DFT results

* NaLi2Sb [Fm-3m], (110) surface, 21.5 Å film: GGA-PBEsol ionization potential 3.7 eV
* InAl3P2As2 (11-20) surface [R3m], 8.0-Å-thick slab: HSE06 computed smallest direct gap 2.250 eV
* MgNiO3 [R-3], (0001) surface, 18.0 Å film: rVV10 (remark: doubtful: the cell may not be fully relaxed) computed smallest direct gap 0.999 eV
* LiFeCl4 (100) surface [I-4], 11.1-Å-thick slab: r²SCAN mean nearest-neighbour distance 2.218 Å, film thickness (nucleus to nucleus) 10.92 Å, shortest interatomic distance 2.124 Å
* InB4PSb4 [I-4], neutral vacant Sb site, 30-atom supercell, referenced to the pure elements: HSE06 (remark: doubtful: it includes the strain energy of another functional's geometry) formation enthalpy 2.3 eV
* AgAl3 [P4/nmm]: HISS density of states N(E) averaged over approximately EF ± 0.2 eV 0.252 states/eV per atom
* Ru2AlP (100) surface [Cmcm], 7.7-Å-thick slab: SOGGA vacuum work function 4.3 eV
* C38-type MnAlGe: rVV10 density of states N(E) averaged over approximately EF ± 0.4 eV 0.491 states/eV per atom, DOS spin polarization near EF -19.89 %, largest single-site spin moment (m_max) 2.011 μ_B; vs experiment: ordered moment = 1.4 μB (powder, for Mn, neutron diffraction)
* ZrSeTe [P21/m], ultrathin sheet, number of layers: 1: HSE06+D3(BJ) computed band gap 0.4 eV
* Mg4Ag3Ga [P4/mmm], Cd-on-Ag substitution (site 2 of 2), 1/12 substitution: r²SCAN avg. dopant–NN distance (8 neighbors) 2.932 Å, volume change per atom 0.912 %
* Ta3In [P4/mmm]: HSE06 volume 19 Å³/atom
* VMo (010) surface [Pmmn], 13.0-Å-thick slab: r²SCAN γ_surf 2.9 J/m²